GW (G0W0@PBE) gives InGa3SeS3 (space group P3m1) (+0.8% biaxial strain in the (0001) plane) a theoretical smallest direct gap of 1.828 eV. As measured, CsCl (CsCl type, Pm-3m) has a band gap of 8.3 eV (mostly low-temperature values). GW (G0W0@PBE) predicts that NaCl-type CsCl has a theoretical smallest direct gap of 7.584 eV. As measured, BN (hexagonal (h-BN), P63/mmc) has a smallest direct gap of 6.45 eV (film, doped, 300 K, photocurrent excitation spectroscopy). GW (G0W0@PBE) gives r-BN (space group No. 160) a theoretical smallest direct gap of 6.397 eV. Experiment gives unstrained GaS (P63/mmc) a smallest direct gap of 2.83 eV (single crystal, 298 K, E0 reflection peak at zone centre, possibly excitonic, same for both polarizations). r²SCAN+rVV10 gives hexagonal GaS ((0001) in-plane biaxial strain of -2.25%, no out-of-plane cell relaxation) a theoretical smallest direct gap of 2.651 eV. In experiments on In2O3 (Ia-3), the optical gap is 3.7 eV (roughly, the onset of strong absorption, above a weak onset, at an unstated temperature). DFT-PBE gives In₂O₃ (space group No. 60) a theoretical smallest direct gap of 0.994 eV. HSEsol gives SrSeO₃ (space group No. 11) a theoretical smallest direct gap of 4.989 eV. Experiment gives GaP (P63mc) a band gap of 2.19 eV (nanostructure, film, 10 K, photoluminescence excitation). DFT-PBEsol gives hexagonal GaP a theoretical smallest direct gap of 1.295 eV. HSE06@PBE gives Cd₅ZnSSe₅ (space group No. 8) (uniaxial strain ε = +2.4% along [010]) a theoretical smallest direct gap of 1.426 eV. HSE06@PBE predicts that SrAl₂HfO₆ (space group No. 44) (at 3 GPa) has a theoretical smallest direct gap of 5.929 eV. DFT (r2SCAN) predicts that ordered Ge₀.₅Si₂.₅N₄ (space group No. 6) (biaxial ε∥ = -3%, (010) plane) has a theoretical smallest direct gap of 4.667 eV. DFT-PBEsol predicts that ordered Ga₀.₅Al₀.₅N (space group No. 156) has a theoretical smallest direct gap of 2.738 eV. In experiments on SiO2 (P42/mnm), the optical gap is 8.75 eV (single crystal, 290 K, optical absorption threshold). HSE06@PBE gives SiO₂ (space group No. 5) a theoretical smallest direct gap of 7.483 eV. HSE06@PBE gives Sr₂AgInO₄ (space group No. 123) a theoretical smallest direct gap of 3.196 eV. GW (G0W0@PBE) gives ScBN₂ (space group No. 160) a theoretical smallest direct gap of 3.648 eV. DFT (r2SCAN) gives SrCuSb (space group No. 194) (biaxial ε∥ = +2%, (0001) plane) a theoretical smallest direct gap of 0.846 eV. hybrid DFT (HSE06) predicts that ZrSnS₄ (space group No. 164) has a theoretical smallest direct gap of 2.466 eV. As measured, SrCl2 (Fm-3m) has a band gap of 7.5 eV (Cl K and L2). hybrid DFT (HSE06) predicts that SrCl₂ (space group No. 58) has a theoretical smallest direct gap of 6.759 eV. PBE+D3(BJ)+SOC gives CdSnO₂ (space group No. 99) (at 3 GPa) a theoretical smallest direct gap of 1.005 eV. DFT-PBEsol gives Sc₂Zn₃Sb₄ (space group No. 215) (at 1 GPa) a theoretical smallest direct gap of 0.926 eV. HSE06@PBE gives Ca₅ZnO₆ (space group No. 187) ((0001) in-plane biaxial strain of +3%, no out-of-plane cell relaxation) a theoretical smallest direct gap of 3.840 eV. vdW-DF-cx predicts that In₃GaTe₂Se₂ (space group No. 8) has a theoretical smallest direct gap of 0.173 eV. hybrid DFT (HSE06) predicts that Sr₄AlNbO₈ (space group No. 12) has a theoretical smallest direct gap of 3.962 eV. As measured, LaAlO3 (perovskite, R-3c) has a band gap of 5.6 eV. DFT-PBE predicts that cubic perovskite LaAlO₃ has a theoretical smallest direct gap of 3.625 eV. Measurements on unstrained AlAs (F-43m) find a smallest direct gap of 3.13 eV (Γ point). GW (G0W0@LDA) predicts that cubic AlAs (biaxial ε∥ = +0.75%, (001) plane) has a theoretical smallest direct gap of 2.178 eV. DFT-PBE gives Ta3NbO10 (space group Amm2) a theoretical smallest direct gap of 2.820 eV. HSE06@PBE predicts that ordered Cd₀.₇₅Zn₀.₂₅S (space group No. 8) (+2.4% axial strain along [100] at fixed cross-section) has a theoretical smallest direct gap of 2.098 eV. HSE06@PBE predicts that Cd₂ZnS₃ (space group No. 119) ((001) in-plane biaxial strain of +3%, no out-of-plane cell relaxation) has a theoretical smallest direct gap of 2.033 eV. When unstrained Cs2NaInCl6 (Fm-3m) is measured, the optical gap is 4.9 eV (powder, UV-vis absorption). DFT-PBEsol predicts that Cs₂NaInCl₆ (space group No. 225) (biaxial ε∥ = +0.8%, (001) plane) has a theoretical smallest direct gap of 3.064 eV. HSE06@PBE gives Pb₂HgI₆ (space group No. 156) a theoretical smallest direct gap of 2.210 eV. DFT-PBEsol predicts that Ca2SiO4 (space group P21/c) (-4.5% uniaxial strain along [100]) has a theoretical smallest direct gap of 4.823 eV. DFT-PBE predicts that ordered Sc₀.₆₂₅Al₀.₃₇₅N (space group No. 6) (biaxial ε∥ = -1.6%, (001) plane) has a theoretical smallest direct gap of 0.422 eV. HSE06@PBE gives ZrSi2O6 (space group C222) a theoretical smallest direct gap of 7.012 eV.